Simulation summary

Crystal  Symmetry  Theory  Result  experiment
elpasolite Cs2NaBiCl6  -  MS2  lattice constant a 10.875 Å  a = 10.839 Å (cubic double perovskite, single crystal, 300 K, X-ray diffraction)
SrO2  I4/mmm  rVV10  lattice constant a 3.570 Å; lattice constant c 6.727 Å  a = 5.03 Å (CaC2 type, larger face-centred tetragonal cell)
tolbachite (CuCl2)  C2/m  r2SCAN+U+rVV10  lattice constant a 6.709 Å; lattice constant b 3.296 Å; lattice constant c 6.517 Å; cell angle β 118.40 degrees  a = 6.799, b = 3.294, c = 6.772 Å (monoclinic layered, 2.55 K, neutron powder diffraction, on the paper's own axes)
AlB2-type MgB2  P6/mmm  rVV10  lattice constant a 3.076 Å; lattice constant c 3.517 Å  a = 3.086, c = 3.524 Å (hexagonal AlB2-type, ceramic, X-ray diffraction)